PBEsol run on wurtzite gallium(III) nitride, under biaxial strain of +0.5% in the (0001) plane finished: computed minimum vertical band gap = 1.875 eV; vs measured: unstrained GaN (2H, P63mc): band gap = 3.39 eV (300 K)
GW (G0W0@PBE) run on half-Heusler FeTaSb, +1% biaxial strain parallel to (001), zero out-of-plane strain finished: computed band gap = 0.55 eV; vs measured: unstrained FeTaSb (F-43m): band gap = 0.53 eV (room-temperature FTIR reflectance)
PBEsol run on TaNbO5 (space group Pmm2), +2% biaxial strain in the (001) plane, other dimensions held finished: computed band gap = 1.37 eV
rVV10 run on ZnSn2MgO4 (space group P4/nmm, No. 129) finished: formation energy per atom = -1.64 eV per atom
r2SCAN run on VTaTi6C4 (space group Cm, No. 8), at p = 6 GPa finished: N(E) within ~0.4 eV of E_F = 0.576 states/eV per atom
PBEsol run on Ru2ThGe2 (space group I4/mmm, No. 139) finished: compression modulus = 169 GPa
PBE+rVV10L run on Re2Mo2S7Se (space group P3m1, No. 156) finished: N(E) within ~0.4 eV of E_F = 0.399 states/eV per atom
LAK run on Mg4VN4 (space group P-43m), +1.2% biaxial strain in the (110) plane finished: N(E) within ~0.2 eV of E_F = 0.261 states/eV per atom, spin polarization near the Fermi level = 100 %, maximum local spin moment = 1.109 μ_B